First-principles data

At the DFT-HSE06 level, NaGaH2 (P3_121) shows a calculated least direct gap of 2.69 eV. At the DFT-HSE06 level, Na7O2Br3 (I4/mmm) shows a calculated least direct gap of 3.42 eV. According to DFT-HSE06, delafossite-type CuTaN2 has a calculated least direct gap of 1.75 eV. According to DFT-HSE06, Li4SiS4 (Pnma) has a calculated least direct gap of 4.37 eV. At the DFT-HSE06 level, elpasolite Rb2NaYF6 (Fm-3m) shows a calculated least direct gap of 8.84 eV. According to DFT-HSE06, RbLuMo2O8 (P-3m1) has a calculated least direct gap of 5.58 eV. At the DFT-r2SCAN level, SrCuPS4 (Ama2) shows a calculated least direct gap of 1.50 eV. At the DFT-HSE06 level, Li4TaO4F (C2/m) shows a calculated least direct gap of 4.54 eV. According to DFT-HSE06, Pb2CrO5 (C2/m) has a calculated least direct gap of 2.86 eV. At the DFT-HSE06 level, Cs2TiCl6 (Fm-3m) shows a calculated least direct gap of 3.59 eV. At the DFT-HSE06 level, Na2ThTe3 (C2/c) shows a calculated least direct gap of 1.99 eV. According to DFT-HSE06, Cs2NbVO6 (P2_1) has a calculated least direct gap of 4.64 eV. At the DFT-HSE06 level, RbLuS2 (R-3m) shows a calculated least direct gap of 4.12 eV. According to DFT-HSE06, TaON (Pnma) has a calculated least direct gap of 3.40 eV. Measurements on TaON (C2/m) find a smallest direct gap of 2.59 eV (powder, optical). At the DFT-r2SCAN level, Sc2Ti2O7 (C2/m) shows a calculated least direct gap of 4.34 eV. According to HSE06+D3, AgPbOBr (P4/nmm) has a calculated least direct gap of 1.26 eV, a density of 6.74 g/cm³ and an energy above competing phases of 99 meV/atom.